Computed values

DFT (r2SCAN) gives K₂Ra (P6₃/mmc, #194) an E_form of 0.07 eV per atom. r²SCAN+rVV10 predicts that Cd₂At₂IO₉(IO₃) (P2₁, #4) has an E_form of -0.67 eV per atom. r²SCAN+rVV10 predicts that orthorhombic Tl₃PbBr₅ has an E_form of -1.00 eV per atom. DFT (r2SCAN) gives MgPt (P2₁3, #198) an E_form of -0.76 eV per atom. Measurements on it find a formation enthalpy of -157 kJ/mol (give or take 0.022, at 298 K, by solution calorimetry). DFT-PBE gives MgIn₃AsTe₄ (Cm, #8) an E_form of -0.40 eV per atom. DFT-PBEsol gives LiNi₂Sn₂ (P-6m2, #187) an E_form of -0.21 eV per atom. r²SCAN+rVV10 gives w-AlN an E_form of -1.68 eV per atom. When AlN (P63mc) is measured, the formation enthalpy is -318 kJ/mol (hexagonal, 298 K). DFT (r2SCAN) predicts that ordered Ba₀.₅Sr₀.₅HfO₃ (Cmcm, #63) has an E_form of -3.64 eV per atom. DFT (r2SCAN) predicts that Ni₄AlB₄ (Immm, #71) has an E_form of -0.23 eV per atom. DFT-PBEsol predicts that LuIr₂B₂ (I4/mmm, #139) has an E_form of -0.70 eV per atom. DFT-PBEsol gives MgAl₂Ge₂ (P-3m1, #164) an E_form of -0.10 eV per atom. DFT (r2SCAN) predicts that GaAsH₂Br₂ (C222₁, #20) has an E_form of -0.45 eV per atom.